- Sc4AsSe3 (I4/mmm): r²SCAN D(E) averaged from about 0.2 eV below to about 0.2 eV above E$_F$ 0.478 states/eV per atom
- Cr$_3$CN (110) surface (Cmcm), 7.9 Å film: v2-sregTM D(E) averaged from about 0.2 eV below to about 0.2 eV above E$_F$ 0.967 states/eV per atom
- Mg$_4$AgIn$_5$ (110) surface (P4/mmm), 4.5 Å film: HSE03 (remark: doubtful) D(E) averaged from about 0.2 eV below to about 0.2 eV above E$_F$ 0.427 states/eV per atom
- Ag$_3$Sn, (0001)-oriented slab, about 7 Å thick, with Bi for the outermost Sn: LDA (VWN) (remark: doubtful) D(E) averaged from about 0.2 eV below to about 0.2 eV above E$_F$ 0.330 states/eV per atom
- W$_2$CoPt (100) surface (I4/mmm), 9.4 Å film: r2SCAN+rVV10 D(E) averaged from about 0.2 eV below to about 0.2 eV above E$_F$ 0.871 states/eV per atom
- BaSr8Ca4 (I4/m), (100) surface, 14.8 Å film: optB88-vdW D(E) averaged from about 0.2 eV below to about 0.2 eV above E$_F$ 1.373 states/eV per atom
- Y4Ga2O (I4/mmm), (100) surface, 11.2 Å film: r2SCAN+D3(BJ) D(E) averaged from about 0.2 eV below to about 0.2 eV above E$_F$ 0.596 states/eV per atom
- Y$_3$PtPd$_2$In$_3$ (10-10) surface (P-62m), 6.6 Å film: GGA-PBEsol (remark: doubtful) D(E) averaged from about 0.2 eV below to about 0.2 eV above E$_F$ 0.862 states/eV per atom
- NbNi2 (P63/mmc), (10-10) surface, 4.1 Å film: HSE03 D(E) averaged from about 0.2 eV below to about 0.2 eV above E$_F$ 0.942 states/eV per atom
- SrScPt$_2$Zn (100) surface (I-4m2), 4.2 Å film: r²SCAN (remark: doubtful) D(E) averaged from about 0.2 eV below to about 0.2 eV above E$_F$ 0.755 states/eV per atom
- Fe$_5$Co$_3$Pt$_2$ (101) surface (P4/mmm), 10.8 Å film: r²SCAN D(E) averaged from about 0.2 eV below to about 0.2 eV above E$_F$ 0.395 states/eV per atom, spin polarization around the Fermi energy -31.51 %, maximum local spin moment 3.368 μ_B
- Ni3Sn-type Ni$_3$In (10-10) surface, 13.7 Å film: BEEF-vdW D(E) averaged from about 0.2 eV below to about 0.2 eV above E$_F$ 1.039 states/eV per atom, spin polarization around the Fermi energy -42.97 %, maximum local spin moment 0.373 μ_B
- YMnNiGe$_2$ (100) surface (I-4m2), 4.0 Å film: GGA-PBEsol D(E) averaged from about 0.2 eV below to about 0.2 eV above E$_F$ 0.817 states/eV per atom, spin polarization around the Fermi energy -20.10 %, maximum local spin moment 3.235 μ_B
- Hf$_2$VN$_3$ (P-3m1): HSE12+SOC (remark: doubtful) D(E) averaged from about 0.2 eV below to about 0.2 eV above E$_F$ 0.342 states/eV per atom
- Ni (Fm-3m): WC D(E) averaged from about 0.2 eV below to about 0.2 eV above E$_F$ 1.640 states/eV per atom, Fermi velocity averaged over the Fermi surface 2.845 10⁵ m/s, spin polarization around the Fermi energy -79.36 %, maximum local spin moment 0.646 μ_B [lab value: ordered moment = 0.6 μB (for Ni, reduced to saturation at 0 K)]
- Pd$_3$Se$_2$ (100) surface (Cmcm), 3.6 Å film: GGA-PBEsol D(E) averaged from about 0.2 eV below to about 0.2 eV above E$_F$ 0.442 states/eV per atom